DFT results

compound, space group, system, method, remark, result, lab value
SnPt3S6Se2, "P3m1, trigonal", -, r²SCAN+D3(BJ), -, "computed direct gap E_g,dir 0.971 eV", -
ScAg2InO4 (scandium silver indium oxide), "P-3m1, trigonal", -, DSH, -, "computed direct gap E_g,dir 3.926 eV", -
Sn2PbSiO8, "C2/m, monoclinic", -, HSE06, -, "computed direct gap E_g,dir 1.954 eV", -
HgSnZn2Te4, I-4, -, HSE12+SOC, -, "computed direct gap E_g,dir 1.603 eV; hole eff. mass (directional harmonic avg.) 0.652 m_e", -
GaAl2N3 (gallium aluminum nitride), "P3m1, trigonal", "+2% biaxial strain in the (0001) plane, other dimensions held", DD-r²SCANH, -, "computed direct gap E_g,dir 4.728 eV", "GaAl2N3 (alloy, P63mc): band gap = 4.87 eV (film, optical transmittance and reflectance)"
K2BaTa2O7 (potassium barium tantalum oxide), "I4/mmm, tetragonal", on the lattice of K2SrTa2O7, HSE03, -, "computed direct gap E_g,dir 3.589 eV", -
SiTe, "Cmc2_1, orthorhombic", -3% biaxial strain in the (010) plane, HSE06+D3(BJ), -, "computed direct gap E_g,dir 0.964 eV; energy difference ΔE with respect to the unstrained lattice 16.98 meV per atom; average in-plane stress (tensile positive) -3.571 GPa", -
Cs2SnF3Br, "I4mm, tetragonal", -, PBEsol, -, "computed direct gap E_g,dir 3.371 eV", -
Pb3CdSe2Te2, R3m, -, HSE06, -, "computed direct gap E_g,dir 1.687 eV; hole eff. mass (directional harmonic avg.) 0.500 m_e", -
Ba2InO3F, "P4/nmm, tetragonal", +1% biaxial strain in the (001) plane, r2SCAN, -, "computed direct gap E_g,dir 3.404 eV", -
K2PtS2, Cmc21, at 4 GPa, evGW0@r²SCAN, -, "computed direct gap E_g,dir 3.561 eV", -
ordered Sc0.5In0.5N, "R3m, rhombohedral", -, LMBJ, -, "computed direct gap E_g,dir 2.377 eV", -
Bi4O7 (bismuth oxide), "P-1, triclinic", -3% biaxial strain in the (100) plane, r²SCAN+D4, -, "computed direct gap E_g,dir 1.581 eV", unstrained Bi4O7 (P-1): band gap = 1.89 eV (optical gap quoted from earlier work)
BaAl2Se2Te2, "Cccm, orthorhombic", -2% uniaxial strain along [100], DD-r²SCANH+SOC, -, "computed direct gap E_g,dir 3.964 eV", -
Li4AuNI2, Immm, -, HSE06, -, "computed direct gap E_g,dir 2.099 eV", -
N2SeS2O2, C2/c, -, DD-RSH-CAM, -, "computed direct gap E_g,dir 3.477 eV", -
KBr (potassium bromide), "P4_2/mnm, tetragonal", -, HSE06, -, "computed direct gap E_g,dir 5.422 eV", KBr (Fm-3m): band gap = 7.5 eV
Zn2SnSiP4, I-4, -, r2SCAN, -, "computed direct gap E_g,dir 1.766 eV", -
NaLi2LaSb2 (sodium lithium lanthanum antimonide), "P-3m1, trigonal", -, HSE06, -, "computed direct gap E_g,dir 1.367 eV", -
Pb3MgS2Se2, "R-3m, rhombohedral", -, PBEsol, doubtful: the gap is so narrow that the bands may be crossed or inverted, "computed direct gap E_g,dir 0.474 eV", -
InAl2P2Sb, "I-4m2, tetragonal", -, HSE06, -, "computed direct gap E_g,dir 1.647 eV", -
Al3PAsSb, "C222, orthorhombic", -1% uniaxial strain along [010], B3PW91, -, "computed direct gap E_g,dir 2.179 eV", -
Y3Sc2GaN6 (yttrium scandium gallium nitride), "Cmmm, orthorhombic", -, HSE06, -, "computed direct gap E_g,dir 1.498 eV", -
CuGa3P2Se2, "P-4m2, tetragonal", -, HSE06, -, "computed direct gap E_g,dir 1.591 eV", -
BaSe3 (barium selenide), "P-42_1m, tetragonal", "+3.6% uniaxial strain along [100], other dimensions held", sX-LDA, -, "computed direct gap E_g,dir 1.484 eV", "unstrained BaSe3 (P-421m): smallest direct gap = 1.7 eV (powder, optical absorption edge)"
Ba2AgP (barium silver phosphide), "R-3m, rhombohedral", -, DD-RSH-CAM, -, "computed direct gap E_g,dir 1.362 eV", -
ordered Mg0.25Zn0.75O, "Amm2, orthorhombic", -, B3PW91, -, "computed direct gap E_g,dir 3.312 eV", "Mg0.25Zn0.75O (alloy, P63mc): band gap = 3.83 eV (film, optical absorption)"
α-Li2O, -, +6.75% shear strain between [001] and [110], HSE06, -, "computed direct gap E_g,dir 7.021 eV", -
Sc2In2YN5 (scandium indium yttrium nitride), "C2/m, monoclinic", -, PBEsol, -, "computed direct gap E_g,dir 1.451 eV", -
Ca2NBr, "R-3m, rhombohedral", -, HSE06, -, "computed direct gap E_g,dir 3.558 eV", -
wakefieldite (YVO4), -, at 3 GPa, r2SCAN, -, "computed direct gap E_g,dir 3.322 eV", "YVO4 (zircon, I41/amd) at ambient pressure: band gap = 3.8 eV (single crystal, optical absorption and reflectance)"
3R-WSe2, "R3m, rhombohedral", "+1% biaxial strain in the (0001) plane, other dimensions held", GFN1-xTB (tight binding), doubtful: it relaxed to a cell whose proportions differ from the given one's by over 8%, "computed direct gap E_g,dir 1.881 eV", unstrained WSe2 (P63/mmc): smallest direct gap = 1.62 eV (spectroscopic ellipsometry)